Task: estimate the PET-MAD-S 1.6 (machine-learned potential) result for Mo$_{7}$Ta [Immm].
Answer: lowest optical phonon frequency at Γ (imaginary shown as negative) 89.68 cm^-1

Task: estimate the r2SCAN meta-GGA result for Ga$_{2}$N$_{5}$Sc$_{3}$ [C2/m] (+2% biaxial strain in the (010) plane).
Answer: maximum first-shell Sc–neighbour separation r$_{max}$ 2.309 Å and ε$_{⊥}$ (normal to the (010) plane) -1.483 %

Q: What does DFT (PBEsol) give for rhombohedral LaNiO$_{3}$ (+3% biaxial strain in the (0001) plane, other dimensions held)?
A: The DOS within ~0.2 eV of E$_{F}$ is 0.453 states/eV per atom, the E(ε) − E(0) is 23.65 meV/atom and the average in-plane stress (tensile positive) is 11.12 GPa.

Task: estimate the r2SCAN meta-GGA result for AuTa$_{2}$ [C2/m].
Answer: theoretical bandgap energy 0.00 eV

Q: What does GFN1-xTB (tight binding) give for rhombohedral Bi2Te3 [R-3m] (+2.4% uniaxial strain along [0001], other dimensions held)?
A: The E(ε) − E(0) is 3.696 meV/atom and the tension-positive uniaxial stress is 1.390 GPa.

Task: estimate the HLE17 result for BeTe [F-43m].
Answer: electron effective mass 0.40 m_0

Q: What does PET-OMat-S (machine-learned potential) give for Chevrel-phase Mo$_{6}$S$_{8}$U?
A: The enthalpy of formation is -0.82 eV atom⁻¹.

Task: estimate the vdW-DF2 result for BAl3As2P2 [Pm].
Answer: electron effective mass 0.39 m_0

Q: What does AM05 give for Hf$_{2}$S$_{7}$SeZr$_{2}$ [Cm] (at 4 GPa) (remark: doubtful: the gap is so narrow that the bands may be crossed or inverted)?
A: The theoretical minimum vertical band gap is 0.110 eV.

Task: estimate the optB86b-vdW result for Ca3HgO [Pm-3m] (remark: doubtful).
Answer: polycrystalline transverse sound velocity 2.685 km/s and Debye temperature from elastic wave velocities 315.6 K

Task: estimate the rev-vdW-DF2 result for C$_{2}$CaF$_{6}$O$_{6}$S$_{2}$ [R-3] (remark: doubtful).
Answer: hole effective mass (harmonic mean over directions) 5.263 m_0

Q: What does DFT-LDA give for HgN$_{2}$ [C2/m] (at 1 GPa) (remark: doubtful: this method may have relaxed the cell to another structure than the given one)?
A: The V/N is 17.1 Å3/atom.

Q: What does G0W0+BSE give for ramsdellite titanium dioxide (+1% biaxial strain in the (100) plane)?
A: The lowest direct exciton binding energy is 0.547 eV, the lowest optically allowed excitonic transition energy is 3.628 eV and the refractive index at 589 nm including excitonic effects is 2.495.
In experiments on TiO2 (P42/mnm), the exciton binding is 0.004 eV (by wavelength-modulated optical absorption, on a single crystal). In experiments on unstrained TiO2 (phase not stated), the refractive index is 2.6 (at 1060 nm, 298 K).

Task: estimate the rev-vdW-DF2 result for SrO4 [P2/m].
Answer: V/N 14.8 Å3/atom

Q: What does r2SCAN+D3(BJ)-ATM give for BaO$_{6}$Sc$_{2}$Sr$_{2}$ [I4/mmm]?
A: The V/N is 15.7 Å3/atom.

Task: estimate the r2SCAN meta-GGA result for SSbSc$_{2}$ [R-3m].
Answer: Debye temperature from elastic wave velocities 397.7 K

Task: estimate the DFT (PBEsol) result for Mg$_{2}$S$_{3}$TeZn$_{2}$ [R3m].
Answer: arithmetic mean of the Voigt and Reuss shear moduli 17.34 GPa, modulus of elasticity (Hill average) 47.24 GPa, C$_{11}$ 90.48 GPa, C$_{12}$ 40.55 GPa and C$_{13}$ 36.07 GPa

Q: What does AM05 give for Ta4Rh [I4/m]?
A: The DOS within ~0.2 eV of E$_{F}$ is 0.687 states/eV per atom.

Task: estimate the r2SCAN meta-GGA result for BaFInSi [P4/nmm].
Answer: V/N 23.9 Å3/atom

Task: estimate the MS0 result for TaV3Pt4 [Pmm2].
Answer: enthalpy of formation -0.55 eV atom⁻¹

Q: What does PBEsol+DMFT give for ReFe [C2/m]?
A: The maximum long-time d-shell magnetic moment in the paramagnetic phase is 0.374 μB, the instantaneous d-shell moment (maximum over sites) is 1.842 μB and the quasiparticle mass enhancement is 1.392.

Q: What does r2SCAN meta-GGA give for In2Ga3Al2As7 [R3m]?
A: The hole effective mass (harmonic mean over directions) is 0.147 m_0.

Q: What does DFT (PBEsol) give for monteponite (cadmium oxide) (-4.5% uniaxial strain along [001], other dimensions held)?
A: The DOS within ~0.2 eV of E$_{F}$ is 0.131 states/eV per atom, the E(ε) − E(0) is 20.86 meV/atom and the tension-positive uniaxial stress is -12.63 GPa.

Q: What does rev-vdW-DF2 give for GeMnO$_{2}$ [Cmc2$_{1}$] (+1% biaxial strain in the (010) plane)?
A: The maximum local spin moment is 4.126 μB, the E(ε) − E(0) is 0.719 meV/atom and the average in-plane stress (tensile positive) is 1.077 GPa.

Task: estimate the PET-OMat-S (machine-learned potential) result for Ta2NbSiC4 [P3m1].
Answer: V/N 13.4 Å3/atom

Task: estimate the BLYP result for PdPtTe$_{6}$Zn [P312] (on the lattice of PdPtNiTe6).
Answer: DOS within ~0.2 eV of E$_{F}$ 0.463 states/eV per atom

Task: estimate the DFT (PBEsol) result for manganese molybdate (MnMoO$_{4}$) [P4/nbm] (on the lattice of CaMoO4).
Answer: maximum local spin moment 4.522 μB and optical transition energy (median) 5.474 eV

Task: estimate the vdW-DF-cx result for Ti3Sn [Cmcm] (-4.5% biaxial strain in the (001) plane, other dimensions held).
Answer: theoretical bandgap energy 0.00 eV

Q: What does HSE12s give for Ag$_{2}$MgSe$_{4}$Zr [I-4]?
A: The theoretical minimum vertical band gap is 3.053 eV, the hole effective mass (harmonic mean over directions) is 1.130 m_0, the arithmetic mean of the Voigt and Reuss shear moduli is 10.91 GPa, the modulus of elasticity (Hill average) is 30.32 GPa, the C$_{11}$ is 55.46 GPa and the C$_{12}$ is 39.63 GPa.

Q: What does r2SCAN+D4 give for Mg$_{4}$RbSb$_{3}$ [P4/mmm] (-0.5% uniaxial strain along [001])?
A: The hole effective mass (harmonic mean over directions) is 0.552 m_0, the E(ε) − E(0) is 0.083 meV/atom and the tension-positive uniaxial stress is -0.173 GPa.

Task: estimate the PBEsol+SOC result for CoS$_{5}$U$_{2}$ [C2/c] (+3% biaxial strain in the (001) plane).
Answer: DOS within ~0.4 eV of E$_{F}$ 1.405 states/eV per atom, maximum local spin moment 1.334 μB and maximum absolute local orbital moment 1.575 μB

Q: What does optB86b-vdW give for Sn2MnTe4 [C2/m] (spins 120° spiral)?
A: The DOS within ~0.4 eV of E$_{F}$ is 0.453 states/eV per atom, the maximum local spin moment is 3.560 μB and the energy relative to the ferromagnetically initialized state is -8.550 meV per Mn atom.